Calculated properties

compound, space group, case, method, remark, result, lab value
BaNiGe, Pnma, -, r²SCAN, -, formation energy -0.6 eV per atom, -
ZnSc₂Ga₂O₇, P6₃mc, "(101̄0) surface, alt. termination", r²SCAN, may be polar, surface energy 1.6 J/m², -
LiMg₂AlO₄, Cmmm, -, r²SCAN, -, electronic permittivity by r2SCAN 2.95, -
Li₂ThTe₃, C2/m, -, HSE, -, computed band gap 1.9 eV, -
γ-indium sulfide, P3̄m1, (0001) surface, r²SCAN+rVV10, -, ionization potential 7.1 eV, -
NaYSe₂, R3̄m, -, r²SCAN+rVV10, -, computed least direct gap 3.19 eV, -
complex of a 4-fold coordinated vacancy with neighboring Ti and Sc atoms in HfO₂ for Δμ(O) = −4.5 eV, -, -, "VASP (PBEsol, Makov-Payne)", -, optical depth of the first electron 2.29 eV, -
ThPd, Pnma, -, r²SCAN+rVV10, -, net magnetic moment 0.0 μB per atom, -
Mg₂AlO₂(BO₃), P2/m, -, r²SCAN, -, volume 9 Å³ per atom, -
ZrBr, R-3m, -, optB86b-vdW, -, formation energy -1.0 eV per atom, -
"CdTe, doped with 10^17.2 cm⁻³ P, grown at 1000 °C with anion share 0.25", -, -, our DFT code (r²SCAN), -, log10 of the holes per cm³ 17.83; acceptor level 0.0498 eV; supersaturation -1.10 eV, -
Ac2O3, P-3m1, -, r²SCAN, -, mean surface energy of the equilibrium shape 0.74 J/m²; share of the equilibrium shape on its main form of face 83 %; flatness of the equilibrium shape 1; elongation of the equilibrium shape 1; sphericity of the equilibrium shape 0.85; formation energy of a 5 nm particle -3.481 eV per atom, -
KIr₂B₂H, I4mm, -, r²SCAN, -, computed band gap 0.0 eV, -
"Pt-doped Cu (dilute limit, −1.5 GPa, 400 °C)", -, -, GGA-PBEsol, positive pressure is hydrostatic tension, solute-vacancy binding energy 0.0710 eV; exchange barrier 1.11 eV; solute's relaxation volume 4.61 Å³, -
Hg-doped GaN, -, -, VASP (HSE06 on PBE+U geometries), -, level above the valence edge 0.9931 eV; barrier to hole capture 0.605 eV; DLTS peak temperature 569 K; luminescence energy 2.06 eV, -
π-thulium borate, -, -, r²SCAN, 4f moments left out, net magnetic moment 0.0 μB per atom, -
Mg ZIF with Cl at position 2 and H at 4 and 5, -, -, our DFT code (PBE-D3), -, refractive index 1.312; static permittivity 1.99; density 0.852 g/cm³, -
BaSrMgSi₂, Amm2, -, r²SCAN, -, formation energy -0.5 eV per atom, -
"GaAs, doped with 10^18.5 cm⁻³ Be, grown at 600 °C with anion share 0.5", -, -, HSE (33% exact exchange) defect energies with PBEsol corrections in mass action, -, log10 of the holes per cm³ 18.50, -
Cs2Lu4Rh11, P-3m1, -, GGA-PBE, -, formation energy -0.4 eV per atom, -
EuCd₂P₂, P3̄m1, -, r²SCAN, the magnetic order is undecided, largest atomic moment 6.83 μB; magnetisation 0.70 T; size of the spin polarisation at Fermi level 99 %; lead of parallel spins over the best other order 2 meV per magnetic atom, "saturation moment per atom 1.38 μB (trigonal CaAl2Si2-type, 1.8 K, magnetometry)"
Pb₃ZnSnGe₄O₁₄, P1, -, r²SCAN, -, formation energy -1.7 eV per atom, -
YMg2Si2, P4/mmm, (111) surface, PET-MAD, -, "transition-state energy for splitting H2 by a learned potential, which relaxed the structures 0.37 eV; adsorption energy of whole H2 by a learned potential, which relaxed the structures -0.15 eV; energy of H2's fragments side by side by a learned potential, which relaxed the structures -0.68 eV", -
KAlMo2O8, P-3m1, -, PBE0, -, formation energy -2.3 eV per atom, -
YIr₃B₂, P6/mmm, -, r²SCAN, -, density 14.21 g/cm³; energy above competing phases 12 meV/atom; cohesive energy 7.05 eV/atom; states at Fermi level 0.30 per eV per atom, -
sample of GaSe grown at 900 °C (anion share 1) with 10^18.3 Cd and 10^20.3 O dopant atoms per cubic centimeter, -, -, HSE06 with PBEsol spin-orbit shift, -, acceptor level 0.256 eV, -
Ir₃P₂, P4̄m2, -, r²SCAN, -, net magnetic moment 0.0 μB per atom, -
ZnSe grown at 1000 °C (anion share 1) with Li at a doping level of 10^19.5 cm⁻³, -, -, HSE (33% exact exchange) defect energies with mass action, "in holes, at the solubility limit", log10 of the doping limit per cm³ 18.57, -
"CuI with 20% CuBr, doped with 10^16.5 cm⁻³ Li, grown at 200 °C with anion share 0.9", -, -, VASP (PBEsol with hybrid band edges), -, log10 of the holes per cm³ 18.57; acceptor level 0.167 eV; log10 of the compensating charge per cm³ 16.72, -
"5 um, 1e17 cm^-3 doped 3C-BP layer", -, -, VASP (PBE), -, breakdown voltage 34.0 V; peak field at breakdown 1.15 MV/cm; field at which electrons ionise 10⁴ times per cm 0.759 MV/cm; electrons' drift velocity at breakdown 1.28 10⁷ cm/s, -
copper(I) azide (CuN₃), Cmcm, -, r²SCAN+rVV10, -, net magnetic moment 0.0 μB per atom, -
NaTl₂ScF₆, Fm3̄m, -, r²SCAN+rVV10, -, net magnetic moment 0.0 μB per atom, -